DFT results

compound; space group; theory; result; experiment
CrOCl; Pmmn; PBEsol; "shear modulus (isotropic average) 17.9 GPa; isotropic Young's modulus 43.7 GPa; ν (polycrystalline) 0.219; elastic stiffness c11 130 GPa; elastic stiffness c12 20.5 GPa; elastic stiffness c13 2.1 GPa"; -
CeS (cerium monosulfide); Fm-3m, No. 225; vdW-DF-cx; "shear modulus (isotropic average) 55.5 GPa; isotropic Young's modulus 140 GPa; ν (polycrystalline) 0.261; elastic stiffness c11 270 GPa; elastic stiffness c12 11.7 GPa; elastic stiffness c13 11.7 GPa"; -
Mn3O4 (manganese(II,III) oxide); I41/amd, No. 141; PBE+U; "shear modulus (isotropic average) 46.1 GPa; isotropic Young's modulus 122 GPa; ν (polycrystalline) 0.328; elastic stiffness c11 238 GPa; elastic stiffness c12 69.2 GPa; elastic stiffness c13 85.7 GPa"; -
β-gallium oxide; C2/m, No. 12; HSEsol; "shear modulus (isotropic average) 82.7 GPa; isotropic Young's modulus 217 GPa; ν (polycrystalline) 0.311; elastic stiffness c11 255 GPa; elastic stiffness c12 132 GPa; elastic stiffness c13 146 GPa"; shear modulus 79.9 GPa (single crystal, resonant ultrasound spectroscopy), Young's modulus 261 GPa (β, single crystal, thin suspended crystal, nanomechanical resonator), Poisson's ratio 0.295 (β, Voigt average from measured single-crystal stiffnesses)
NaLiHSiB3O8; P21/c; PBE0; "shear modulus (isotropic average) 37.4 GPa; isotropic Young's modulus 91.8 GPa; ν (polycrystalline) 0.226; elastic stiffness c11 124 GPa; elastic stiffness c12 25.6 GPa; elastic stiffness c13 9.6 GPa"; -
alpha-ferric oxide; -; revTPSS; "shear modulus (isotropic average) 77.0 GPa; isotropic Young's modulus 203 GPa; ν (polycrystalline) 0.319; elastic stiffness c11 305 GPa; elastic stiffness c12 145 GPa; elastic stiffness c13 128 GPa"; shear modulus 92.8 GPa (hematite, isotropic mean value for mineral), Young's modulus 228 GPa (298 K), Poisson's ratio 0.311 (298 K), C11 355.9 GPa (single crystal, 298 K, ultrasonic)
NaCl-type hafnium carbide; -; revPBE; "shear modulus (isotropic average) 178 GPa; isotropic Young's modulus 423 GPa; ν (polycrystalline) 0.190; elastic stiffness c11 481 GPa; elastic stiffness c12 100 GPa; elastic stiffness c13 100 GPa"; shear modulus 186 GPa (average shear modulus), Young's modulus 410 GPa (ceramic), Poisson's ratio 0.166 (ceramic), C11 500 GPa (B1 NaCl, 298 K), C12 114 GPa (B1 NaCl, 298 K)
Ca3Fe2Si3O12; Ia-3d; r²SCANh; "shear modulus (isotropic average) 90.5 GPa; isotropic Young's modulus 228 GPa; ν (polycrystalline) 0.261; elastic stiffness c11 293 GPa; elastic stiffness c12 92.6 GPa; elastic stiffness c13 92.6 GPa"; shear modulus 90 GPa (andradite garnet), C11 289 GPa (andradite, garnet, single crystal, 298 K, 96 mol% andradite), C12 92 GPa (andradite, garnet, single crystal, 298 K, 96 mol% andradite)
rhombohedral bismuth; -; BEEF-vdW; "shear modulus (isotropic average) 11.5 GPa; isotropic Young's modulus 29.8 GPa; ν (polycrystalline) 0.299; elastic stiffness c11 59.1 GPa; elastic stiffness c12 19.8 GPa; elastic stiffness c13 16.8 GPa"; shear modulus 12 GPa, Young's modulus 31.7 GPa (in tension), Poisson's ratio 0.33 (α-As type), C11 63.7 GPa (trigonal, single crystal, 298 K, adiabatic), C12 24.5 GPa (α-As type), C13 24.9 GPa (α-As type)
calcium metagermanate perovskite; Pnma, No. 62; vdW-DF-cx; "shear modulus (isotropic average) 106 GPa; isotropic Young's modulus 267 GPa; ν (polycrystalline) 0.254; elastic stiffness c11 307 GPa; elastic stiffness c12 113 GPa; elastic stiffness c13 108 GPa"; shear modulus 109 GPa (perovskite, isotropic aggregate value)
Mn2BiO5; Pbam, No. 55; LAK; "shear modulus (isotropic average) 72.1 GPa; isotropic Young's modulus 184 GPa; ν (polycrystalline) 0.278; elastic stiffness c11 158 GPa; elastic stiffness c12 102 GPa; elastic stiffness c13 78.5 GPa"; -
spinel cadmium chromium selenide; Fd-3m, No. 227; optB88-vdW; "shear modulus (isotropic average) 24.2 GPa; isotropic Young's modulus 65.0 GPa; ν (polycrystalline) 0.342; elastic stiffness c11 89.4 GPa; elastic stiffness c12 58.3 GPa; elastic stiffness c13 58.3 GPa"; -
B4C (boron carbide); Cm, No. 8; r²SCANh; "shear modulus (isotropic average) 217 GPa; isotropic Young's modulus 505 GPa; ν (polycrystalline) 0.164"; "B4C (R-3m): Young's modulus 450 GPa; B4C (rhombohedral boron carbide, R-3m): Poisson's ratio 0.173 (ceramic, 300 K, resonant ultrasound spectroscopy); B4C (rhombohedral, R-3m): shear modulus 186.5 GPa (298 K)"
V6BaO11; P63/mmc, No. 194; revPBE; "shear modulus (isotropic average) 85.9 GPa; isotropic Young's modulus 221 GPa; ν (polycrystalline) 0.287; elastic stiffness c11 317 GPa; elastic stiffness c12 139 GPa; elastic stiffness c13 105 GPa"; -
Ca3Ga3TaSi2O14; P321; LAK; "shear modulus (isotropic average) 35.9 GPa; isotropic Young's modulus 97.2 GPa; ν (polycrystalline) 0.355; elastic stiffness c11 157 GPa; elastic stiffness c12 78.0 GPa; elastic stiffness c13 80.3 GPa"; C11 152 GPa (langasite type, single crystal, 298 K, resonance-antiresonance), C12 83.15 GPa (4.2 K, ultrasonic pulse-echo), C13 77.6 GPa (296 K, at constant electric field)
trigonal magnesium bismuthide; -; HSEsol; "shear modulus (isotropic average) 16.8 GPa; isotropic Young's modulus 44.5 GPa; ν (polycrystalline) 0.327; elastic stiffness c11 71.2 GPa; elastic stiffness c12 37.1 GPa; elastic stiffness c13 22.8 GPa"; shear modulus 13.4 GPa (resonant ultrasound spectroscopy), Young's modulus 36 GPa (by resonant ultrasound spectroscopy)
hcp Y; P63/mmc; rVV10; "shear modulus (isotropic average) 27.4 GPa; isotropic Young's modulus 67.8 GPa; ν (polycrystalline) 0.237; elastic stiffness c11 81.3 GPa; elastic stiffness c12 24.1 GPa; elastic stiffness c13 23.3 GPa"; shear modulus 25.5 GPa (α), Young's modulus 66.3 GPa (hcp, production-grade metal), Poisson's ratio 0.243 (polycrystal, 295 K), C11 77.9 GPa (295 K, measured values compiled by Hearmon), C12 28.5 GPa (hcp, single crystal, 350 K), C13 21 GPa
layered lithium cobalt oxide; R-3m, No. 166; revPBE+D3; "shear modulus (isotropic average) 97.7 GPa; isotropic Young's modulus 243 GPa; ν (polycrystalline) 0.244; elastic stiffness c11 364 GPa; elastic stiffness c12 103 GPa; elastic stiffness c13 74.2 GPa"; shear modulus 80 GPa (pulse-echo ultrasound), Young's modulus 198 GPa (pulse-echo ultrasound), Poisson's ratio 0.24 (pulse-echo ultrasound)
Bi12GeO20; I23, No. 197; r²SCAN+D3; "shear modulus (isotropic average) 36.1 GPa; isotropic Young's modulus 91.7 GPa; ν (polycrystalline) 0.270; elastic stiffness c11 137 GPa; elastic stiffness c12 31.4 GPa; elastic stiffness c13 31.4 GPa"; shear modulus 32 GPa, Young's modulus 82 GPa, Poisson's ratio 0.216 (cubic, single crystal, 295 K, Hill average of single-crystal constants, adiabatic, resonance), C11 128 GPa (single crystal, constant electric field), C12 30.5 GPa (point group 23, single crystal)
brownmillerite dicalcium ferrite; -; BLYP; "shear modulus (isotropic average) 48.0 GPa; isotropic Young's modulus 126 GPa; ν (polycrystalline) 0.314; elastic stiffness c11 179 GPa; elastic stiffness c12 84.7 GPa; elastic stiffness c13 76.9 GPa"; -
delafossite palladium cobaltate; -; PBE0; "shear modulus (isotropic average) 103 GPa; isotropic Young's modulus 270 GPa; ν (polycrystalline) 0.308; elastic stiffness c11 355 GPa; elastic stiffness c12 139 GPa; elastic stiffness c13 133 GPa"; -
zinc blende gallium phosphide; F-43m, No. 216; r²SCAN0; "shear modulus (isotropic average) 61.4 GPa; isotropic Young's modulus 151 GPa; ν (polycrystalline) 0.232; elastic stiffness c11 152 GPa; elastic stiffness c12 65.1 GPa; elastic stiffness c13 65.1 GPa"; shear modulus 56.5 GPa, Young's modulus 142 GPa, Poisson's ratio 0.244 (isotropic average of measured elastic constants), C11 141.2 GPa (cubic ZnS structure), C12 63 GPa (zincblende)
1T-VSe2; P-3m1; PBEsol; "shear modulus (isotropic average) 27.2 GPa; isotropic Young's modulus 65.5 GPa; ν (polycrystalline) 0.206; elastic stiffness c11 144 GPa; elastic stiffness c12 28.2 GPa; elastic stiffness c13 15.7 GPa"; -
face-centered cubic nickel; -; r²SCAN+rVV10; "shear modulus (isotropic average) 113 GPa; isotropic Young's modulus 290 GPa; ν (polycrystalline) 0.288; elastic stiffness c11 322 GPa; elastic stiffness c12 180 GPa; elastic stiffness c13 180 GPa"; shear modulus 76 GPa (electroformed), Young's modulus 207 GPa, Poisson's ratio 0.3 (fcc, 298 K), C11 245 GPa (fcc), C12 150 GPa (10 MHz pulse-echo)
Pt; Fm-3m; LDA; "shear modulus (isotropic average) 66.6 GPa; isotropic Young's modulus 186 GPa; ν (polycrystalline) 0.399; elastic stiffness c11 380 GPa; elastic stiffness c12 272 GPa; elastic stiffness c13 272 GPa"; shear modulus 61 GPa (fcc, commercial purity), Young's modulus 172 GPa (in tension), Poisson's ratio 0.39 (fcc, 293 K), C11 346.7 GPa (fcc, 298 K), C12 251 GPa (cubic, single crystal, 298 K)
hexagonal holmium manganite; P63cm, No. 185; RPBE; "shear modulus (isotropic average) 66.2 GPa; isotropic Young's modulus 171 GPa; ν (polycrystalline) 0.289; elastic stiffness c11 187 GPa; elastic stiffness c12 80.0 GPa; elastic stiffness c13 108 GPa"; -
B2 CoTi; -; AM05; "shear modulus (isotropic average) 38.8 GPa; isotropic Young's modulus 109 GPa; ν (polycrystalline) 0.407; elastic stiffness c11 221 GPa; elastic stiffness c12 183 GPa; elastic stiffness c13 183 GPa"; shear modulus 54 GPa, Young's modulus 143 GPa, C11 203 GPa (rectangular parallelepiped resonance), C12 129 GPa (rectangular parallelepiped resonance)
rock-salt ZrC; Fm-3m; r²SCAN+rVV10; "shear modulus (isotropic average) 174 GPa; isotropic Young's modulus 418 GPa; ν (polycrystalline) 0.202; elastic stiffness c11 484 GPa; elastic stiffness c12 109 GPa; elastic stiffness c13 109 GPa"; shear modulus 166 GPa (polycrystal, 298 K), Young's modulus 400 GPa (B1), Poisson's ratio 0.196 (cubic, 293 K, polycrystal average from single-crystal data), C11 472 GPa (cubic, single crystal, 298 K), C12 98.7 GPa (rock salt, single crystal)
rock-salt RbBr; Fm-3m; MS2; "shear modulus (isotropic average) 7.03 GPa; isotropic Young's modulus 18.0 GPa; ν (polycrystalline) 0.283; elastic stiffness c11 33.2 GPa; elastic stiffness c12 4.2 GPa; elastic stiffness c13 4.2 GPa"; shear modulus 6.46 GPa (NaCl structure, polycrystal, 298 K, Voigt-Reuss-Hill average of single-crystal constants, from single-crystal elastic constants), Young's modulus 17 GPa (polycrystal, 298 K), Poisson's ratio 0.298 (rock salt, single crystal, 295 K, Hill average of single-crystal constants, ultrasonic pulse), C11 31.85 GPa (rock salt, single crystal), C12 4.8 GPa (single crystal)
SmAlO3; Pnma; vdW-DF-cx; "shear modulus (isotropic average) 119 GPa; isotropic Young's modulus 296 GPa; ν (polycrystalline) 0.244; elastic stiffness c11 301 GPa; elastic stiffness c12 103 GPa; elastic stiffness c13 116 GPa"; shear modulus 123 GPa (perovskite, isotropic aggregate)
perovskite samarium scandate; -; revPBE; "shear modulus (isotropic average) 78.1 GPa; isotropic Young's modulus 200 GPa; ν (polycrystalline) 0.280; elastic stiffness c11 280 GPa; elastic stiffness c12 104 GPa; elastic stiffness c13 109 GPa"; -
zinc-blende GaAs; F-43m; LDA; "shear modulus (isotropic average) 45.8 GPa; isotropic Young's modulus 114 GPa; ν (polycrystalline) 0.244; elastic stiffness c11 117 GPa; elastic stiffness c12 53.1 GPa; elastic stiffness c13 53.1 GPa"; shear modulus 46.6 GPa, Young's modulus 124 GPa, Poisson's ratio 0.24, C11 118.77 GPa (zincblende, single crystal, 298 K, adiabatic), C12 53.8 GPa (zinc blende, 300 K)